{"compound": "ThSe2Cl2", "space_group": "C2/m", "system": "-1.5% biaxial strain in the (001) plane", "method": "HSE06+D3(BJ)", "mean atomic volume [Å^3/atom]": 27.5}
{"compound": "Cd3STe2", "space_group": "Imm2", "method": "PBEsol+D3(BJ)", "remark": "without LO-TO splitting", "highest-frequency Γ mode without LO–TO splitting [cm⁻¹]": 286}
{"compound": "HgTe", "space_group": "F-43m", "system": "at 1 GPa", "experimental value": "HgTe (F-43m) at ambient pressure: volume = 34.01 Å³/atom (diffraction)", "method": "SCAN", "mean atomic volume [Å^3/atom]": 33.3}
{"compound": "WTa2TiN4", "space_group": "P3m1", "method": "r2SCAN meta-GGA", "length of lattice vector a [Å]": 2.903, "lattice constant c [Å]": 11.36, "density [g/cm³]": 13.02, "average nearest-neighbour interatomic distance [Å]": 2.173}
{"compound": "Ca2MgTe2S", "space_group": "Immm", "method": "GGA-PBEsol", "v_t (polycrystal) [km/s]": 2.683, "θ_D from elastic constants [K]": 296.3}
{"compound": "In3AgAs2Se2", "space_group": "P-4m2", "method": "GGA-PBEsol", "lowest zone-center optical phonon frequency (negative if imaginary) [cm⁻¹]": 29.87, "lattice thermal conductivity at 300 K, averaged over x, y and z [W/m·K]": 2.569, "basal-plane (⊥ c) lattice thermal conductivity at T = 300 K [W/m·K]": 3.018, "κ_l,avg (300 K, no isotope scattering) [W/m·K]": 2.575}
{"compound": "TaCu3SeS2Te", "space_group": "Cm", "method": "r2SCAN meta-GGA", "density [g/cm³]": 5.904, "average nearest-neighbour interatomic distance [Å]": 2.372, "length of lattice vector a [Å]": 7.843, "lattice constant b [Å]": 8.172, "lattice constant c [Å]": 5.640, "interaxial angle β in the conventional cell [deg]": 91.71}
{"compound": "CuPd3Ca2", "space_group": "R-3m", "method": "DFT-LDA", "DOS near E_F (about ±0.2 eV) [states/eV per atom]": 0.412}
{"compound": "AlNbO4 (aluminium niobate)", "space_group": "I-4m2", "method": "GGA-PBEsol", "lowest zone-center optical phonon frequency (negative if imaginary) [cm⁻¹]": 170.9, "ε_∞ (isotropic average)": 4.991, "n_∞ (orientational average)": 2.234}
{"compound": "LaK2RbBr6", "space_group": "R3", "method": "r2SCAN meta-GGA", "density [g/cm³]": 3.109, "average nearest-neighbour interatomic distance [Å]": 3.062, "length of lattice vector a [Å]": 8.217, "lattice constant c [Å]": 21.43, "average nearest-neighbor distance at the 4-coordinate Br site [Å]": 3.259}
{"compound": "ZrSc3", "space_group": "Pm-3m", "method": "GGA-PBEsol", "remark": "without LO-TO splitting", "highest-frequency Γ mode without LO–TO splitting [cm⁻¹]": 207}
{"compound": "HfSnS2Se2", "space_group": "Imm2", "method": "PET-OMAD-S (machine-learned potential)", "remark": "without LO-TO splitting", "highest-frequency Γ mode without LO–TO splitting [cm⁻¹]": 316}
{"compound": "SnHf4C2As", "space_group": "P-6m2", "method": "GGA-PBEsol", "mean atomic volume [Å^3/atom]": 16.2}
{"compound": "Sr2H4SeS3", "space_group": "Cm", "system": "-1% uniaxial strain along [001]", "method": "r²SCAN+D3(BJ)", "remark": "without LO-TO splitting", "highest-frequency Γ mode without LO–TO splitting [cm⁻¹]": 2684}
{"compound": "Sr2RaSe3", "space_group": "P-3m1", "system": "-1% biaxial strain in the (11-20) plane", "method": "HSE06+BSE", "RI at 589 nm (incl. excitons)": 2.571}
{"compound": "Ga2Ni2MgLa", "space_group": "P-3m1", "method": "PET-OMat-S (machine-learned potential)", "ΔH_f [eV per atom]": -0.48}
{"compound": "Ba4B2O6BrCl", "space_group": "P3m1", "method": "MACE-MPA-0 (machine-learned potential)", "ΔH_f [eV per atom]": -2.88}
{"compound": "Si2CN4", "space_group": "Aea2", "system": "-1.2% uniaxial strain along [100]", "method": "LMBJ", "computed energy gap [eV]": 6.03}
{"compound": "MnGa2O4 (manganese gallate)", "space_group": "I-4", "method": "DFT-LDA", "θ_D from elastic constants [K]": 335.4}
{"compound": "Ag8SF6", "space_group": "R-3", "method": "r2SCAN meta-GGA", "length of lattice vector a [Å]": 9.147, "lattice constant c [Å]": 9.887, "density [g/cm³]": 7.017, "average nearest-neighbour interatomic distance [Å]": 2.210}
{"compound": "PtCd2", "space_group": "Fm-3m", "method": "HSE06 hybrid DFT", "mean atomic volume [Å^3/atom]": 21.9}
{"compound": "TiV2Ru", "space_group": "F-43m", "system": "at 9 GPa", "method": "MS2", "mean atomic volume [Å^3/atom]": 13.3}
{"compound": "vacancy-ordered double perovskite cesium hexachlorostannate(IV)", "experimental value": "band gap = 3.9 eV (vacancy-ordered double perovskite)", "method": "LDA (VWN)", "computed smallest direct gap [eV]": 2.468}
{"compound": "ZrNiSb", "space_group": "P63mc", "method": "r2SCAN meta-GGA", "ΔH_f [eV per atom]": -0.66}
{"compound": "Rb4TeSeS4", "space_group": "Cm", "method": "SevenNet-l3i5 (machine-learned potential)", "ΔH_f [eV per atom]": -0.81}
{"compound": "NiBaAs", "space_group": "P-6m2", "method": "rSCAN", "DOS near E_F (about ±0.2 eV) [states/eV per atom]": 0.890, "average Fermi velocity [10⁵ m/s]": 3.136}
{"compound": "SrMgO2", "space_group": "P3121", "method": "PBEsol+D3", "mean atomic volume [Å^3/atom]": 15.1}
{"compound": "Hf2Na2O5", "space_group": "C2/m", "system": "+1.5% uniaxial strain along [100]", "method": "PET-OMat-S (machine-learned potential)", "mean atomic volume [Å^3/atom]": 17.2}
{"compound": "TiP2O6F2", "space_group": "P-3m1", "method": "HSE06+D3", "computed energy gap [eV]": 4.13}
{"compound": "GaIn2Sc3N6", "space_group": "P3m1", "method": "vdW-DF2", "computed smallest direct gap [eV]": 1.360}
{"compound": "antifluorite lithium telluride", "system": "-1% biaxial strain in the (001) plane", "method": "r2SCAN meta-GGA", "static relative permittivity": 7.9}
{"compound": "RuNb5", "space_group": "P4/mmm", "system": "+0.8% uniaxial strain along [100]", "method": "WC", "DOS near E_F (about ±0.2 eV) [states/eV per atom]": 0.808}